OFR2 run on UPt2In intermetallic [I4/mmm], +3% (001) biaxial strain, out-of-plane dimension fixed finished: net magnetization = 0.00 Bohr magnetons per atom
PET-OMat-S (machine-learned potential) run on Nb4ZrFe5 intermetallic [P4/mmm], pressurized to 6 GPa finished: bulk modulus K = 198 GPa
LDA run on rubidium barium phosphide RbBaP [F-43m] finished: formation energy = -0.67 eV per atom
PBEsol run on Hf3PtS4Te4 [R3m] finished: electronic DOS in a window of about ±0.4 eV centered on the Fermi energy = 0.221 states/eV per atom
WC run on ZrRhGa intermetallic [P-62m] finished: electronic DOS in a window of about ±0.2 eV centered on the Fermi energy = 0.622 states/eV per atom
PBEsol run on Pb2Mg4SSe5 [P3m1], at the lattice parameters of Pb2Cd4SSe5 finished: orientationally averaged effective hole mass (harmonic average) = 1.124 m_0
LDA run on hafnium tungsten nitride HfWN2 [P-6], (10-10) biaxial strain, ε = -0.8% finished: electronic DOS in a window of about ±0.4 eV centered on the Fermi energy = 0.152 states/eV per atom, E(ε) − E(0) = 2.821 meV atom⁻¹, mean in-plane normal stress in the tension-positive convention = -5.170 GPa
r²SCAN+D3(BJ) run on C4H5IN2O [P-1], pressurized to 2 GPa finished: maximum distance from I to its first-shell neighbors = 2.046 Å, volumetric strain = -11.36 %
r2SCAN run on MoCu3Co2 intermetallic [P-6m2] finished: electronic DOS in a window of about ±0.2 eV centered on the Fermi energy = 0.596 states/eV per atom, spin polarisation near the Fermi level = -33.41 %, maximum atom-resolved spin moment = 2.039 μ_B
PET-OMat-S (machine-learned potential) run on InGeP [R3m] finished: mean atomic volume = 23.8 Å³ per atom
MACE-MPA-0 (machine-learned potential) run on B20 MnSi [P213], +0.5% uniaxial strain along [001] finished: mean atomic volume = 11.8 Å³ per atom [experiment: unstrained MnSi (P213): volume = 11.84 Å³/atom (diffraction)]
MACE-MPA-0 (machine-learned potential) run on CdPtSi [Pnma] (remark: doubtful: it relaxed to a cell whose proportions differ from the given one's by over 8%) finished: mean atomic volume = 17.2 Å³ per atom